formula	space group	case	functional	result	experimental value
Ni$_{2}$Cu$_{3}$Al	Pm	under biaxial strain of +2.4% in the (001) plane	PBE	lattice parameter a 4.469 Å; length of lattice vector b 2.689 Å; c 12.39 Å; density ρ 7.473 g/cm^3; average nearest-neighbour interatomic distance 2.511 Å; smallest first-neighbour distance of nickel 2.447 Å	-
rhombohedral BiFeO3	R3c	+0.75% biaxial strain in the (0001) plane	r2SCAN	lattice parameter a 5.616 Å; c 13.77 Å; density ρ 8.287 g/cm^3; average nearest-neighbour interatomic distance 2.018 Å; smallest first-neighbour distance of bismuth 2.281 Å; maximum distance from Bi to its first-shell neighbors 2.515 Å	unstrained BiFeO3 (rhombohedral R3c): density = 8.33 g/cm³ (powder, X-ray density, XRD Rietveld); unstrained BiFeO3 (rhombohedrally distorted perovskite, R3c): a = 5.57, c = 13.9 Å (298 K, hexagonal axes)
Sc$_{2}$GaAlN$_{4}$	Cm	under biaxial strain of -4.5% in the (001) plane	PBE	lattice parameter a 9.769 Å; length of lattice vector b 2.945 Å; c 5.705 Å; density ρ 4.928 g/cm^3; average nearest-neighbour interatomic distance 2.038 Å; smallest first-neighbour distance of nitrogen 1.963 Å	-
TaWAs$_{2}$	Pmm2	-0.5% strain applied along the [001] axis	PBEsol	lattice parameter a 3.351 Å; length of lattice vector b 3.403 Å; c 5.770 Å; density ρ 12.99 g/cm^3; average nearest-neighbour interatomic distance 2.567 Å; smallest first-neighbour distance of tantalum 2.582 Å	-
GaAl$_{3}$Sb$_{2}$As$_{2}$	Pm	-1% strain applied along the [010] axis	r2SCAN	lattice parameter a 6.887 Å; length of lattice vector b 4.138 Å; c 7.252 Å; density ρ 4.371 g/cm^3; average nearest-neighbour interatomic distance 2.512 Å; smallest first-neighbour distance of arsenic 2.463 Å	-
HfTiNbN3	P-3m1	-1.5% uniaxial strain along [0001]	r2SCAN	lattice parameter a 3.129 Å; c 14.96 Å; density ρ 9.458 g/cm^3; average nearest-neighbour interatomic distance 2.176 Å; smallest first-neighbour distance of nitrogen 2.111 Å; maximum distance from N to its first-shell neighbors 2.230 Å	-
TaSi$_{2}$C$_{3}$	P3m1	under biaxial strain of -0.5% in the (0001) plane	PBEsol	lattice parameter a 3.141 Å; c 8.065 Å; density ρ 6.581 g/cm^3; average nearest-neighbour interatomic distance 1.925 Å; smallest first-neighbour distance of tantalum 2.035 Å; maximum distance from Ta to its first-shell neighbors 2.154 Å	-
InLiO	C2/m	at 2 gigapascals	r2SCAN	lattice parameter a 6.266 Å; length of lattice vector b 7.130 Å; c 8.497 Å; density ρ 4.824 g/cm^3; average nearest-neighbour interatomic distance 1.990 Å; smallest first-neighbour distance of indium 2.053 Å	-
In3P2As	P3m1	-	PBE	lattice parameter a 4.266 Å; c 10.46 Å; density ρ 4.848 g/cm^3; average nearest-neighbour interatomic distance 2.596 Å	-
ZnCdSeTe	P3m1	under biaxial strain of +1% in the (11$\bar{2}$0) plane	PBEsol	lattice parameter a 4.305 Å; c 21.44 Å; density ρ 5.617 g/cm^3; average nearest-neighbour interatomic distance 2.581 Å; smallest first-neighbour distance of cadmium 2.630 Å; maximum distance from Cd to its first-shell neighbors 2.819 Å	-
paraelectric LiNbO$_{3}$	-	-	LDA	lattice parameter a 5.130 Å; c 13.56 Å; density ρ 4.767 g/cm^3; average nearest-neighbour interatomic distance 1.936 Å; closest interatomic contact involving niobium 1.968 Å	a = 5.138, c = 13.499 Å (diffraction); LiNbO3 (R3c): density = 4.64 g/cm³ (298 K)
B$_{2}$Nb$_{2}$SO$_{7}$	Cm	under biaxial strain of -2% in the (010) plane	PBEsol	lattice parameter a 8.451 Å; length of lattice vector b 6.308 Å; c 5.490 Å; density ρ 5.026 g/cm^3; average nearest-neighbour interatomic distance 1.587 Å; smallest first-neighbour distance of sulfur 1.859 Å	-
H$_{2}$ZrTeO$_{6}$	R$\bar{3}$	at 8 gigapascals	r2SCAN	lattice parameter a 4.607 Å; c 14.46 Å; density ρ 5.939 g/cm^3; average nearest-neighbour interatomic distance 1.539 Å; smallest first-neighbour distance of hydrogen 1.424 Å; maximum distance from H to its first-shell neighbors 1.424 Å	-
LaFe2NiIn6	Pmmn	-	PBE	lattice parameter a 4.453 Å; length of lattice vector b 7.648 Å; c 12.35 Å	-
MgCdZn2Te4	Cm	+0.75% biaxial strain in the (001) plane	PBE	lattice parameter a 15.02 Å; length of lattice vector b 4.528 Å; c 7.788 Å; density ρ 4.956 g/cm^3; average nearest-neighbour interatomic distance 2.723 Å; smallest first-neighbour distance of tellurium 2.683 Å	-
K$_{6}$PAs	P$\bar{6}$m2	-	PBE	lattice parameter a 5.804 Å; c 10.27 Å; density ρ 1.888 g/cm^3; average nearest-neighbour interatomic distance 3.360 Å	-